Simulation summary

crystal; space group; case; theory; remark; cell volume per atom [Å³/atom]; lab value
Co4Ag3; R-3m; +0.75% uniaxial strain along [11-20]; EAM (force field); -; 13.9; -
Ba₂HgS₃; Pnma, No. 62; -; PET-OMat-S (machine-learned potential); -; 29.4; -
WMoPt₂; P4/mmm, No. 123; -; DFT-PBEsol; -; 15.0; -
NaClF₆; R3̄m, No. 166; -; DFT-PBEsol; -; 14.2; -
YSi2; Fm-3m; -; HISS; -; 23.6; YSi2 (P6/mmm): volume 17.53 Å³/atom (diffraction)
YSc₂Pd₃; P4/mmm, No. 123; (001) in-plane biaxial strain of -1.6%; DFT-r2SCAN; -; 18.7; -
Zr2S3Se; Fmm2; at 8 GPa; HSE06+D3(BJ); -; 16.8; -
CrPt; P4/mmm, No. 123; -3% uniaxial deformation along [001]; DFT-r2SCAN; -; 14.4; -
TaSe2; R-3m; -; vdW-DF2; -; 25.7; TaSe2 (P63/mmc): volume 21.67 Å³/atom (diffraction)
SrCa₃Pt₂Pd; R3m, No. 160; R3m chemical order, 25% hetero-pairs; DFT-PBEsol; -; 24.2; -
TaCo₂Al₅; I4/mmm, No. 139; under 1.5 GPa pressure; r2SCAN+rVV10; -; 13.3; -
Ga9In3N2; P-3m1; -; DFT-r2SCAN; -; 18.2; -
V₃Ta₅; P4/mmm, No. 123; -; DFT-PBEsol; -; 16.0; -
Ti₂FeIr₂CuGa₂; P4̄m2, No. 115; (001) in-plane biaxial strain of -0.5%; DFT-r2SCAN; -; 13.8; -
Ag₁₃In₃; Amm2, No. 38; +2% uniaxial deformation along [100]; DFT-PBEsol; -; 17.6; -
Ta8BP3; P422; -; DFT-PBEsol; -; 14.8; -
silver bismuth telluride; P4/mmm, No. 123; -; DFT-PBEsol; -; 28.5; AgBiTe2 (P-3m1): volume 29.89 Å³/atom (diffraction)
HgAl₄P₄Te; R3m, No. 160; -; DFT-PBEsol; -; 22.6; -
PdNi₃GeSi₃; R3, No. 146; -2% uniaxial deformation along [112̄0]; SevenNet-0 (machine-learned potential); -; 12.5; -
AgCNS; C2/c, No. 15; (100) in-plane biaxial strain of -1%; DFT-PBEsol; doubtful: it relaxed to a cell whose proportions differ from the given one's by over 8%; 17.3; unstrained AgCNS (C2/c): volume 18.00 Å³/atom (293 K, diffraction)
WSSe; P3m1; +1.5% biaxial strain in the (0001) plane; HSE06+D3; -; 19.5; -
Ge₇S₂SeTe₄; R3m, No. 160; (0001) in-plane biaxial strain of -0.8%; DFT-r2SCAN; -; 25.1; -
RuRh₂In₃; I4/mmm, No. 139; (001) in-plane biaxial strain of +1.5%; DFT-r2SCAN; -; 16.7; -
Ni4Si; P4/nmm; -; MACE-MPA-0 (machine-learned potential); -; 11.8; -
HgMgTe₂; R3m, No. 160; -; LAK; -; 36.2; -
In₃S₄; Fd3̄m, No. 227; -0.5% uniaxial deformation along [001]; DFT-PBEsol; -; 23.6; unstrained In3S4 (Fd-3m): volume 22.02 Å³/atom (diffraction)
Pd4In3; R-3; -; DFT-HSE06; -; 17.2; -
CsCl-type CaHg; -; -; rSCAN; -; 26.9; -
W₂Zr₂S₅Se₃; P3m1, No. 156; -; r2SCAN+rVV10; -; 21.5; -
Sr₂AsI; R3̄m, No. 166; -; DFT-r2SCAN; -; 36.2; -
YScAlIn3Te6; P1; -; DFT-PBEsol; -; 29.9; -
YbNi2As2; I4/mmm; +2% biaxial strain in the (100) plane; DFT-PBEsol; -; 15.9; -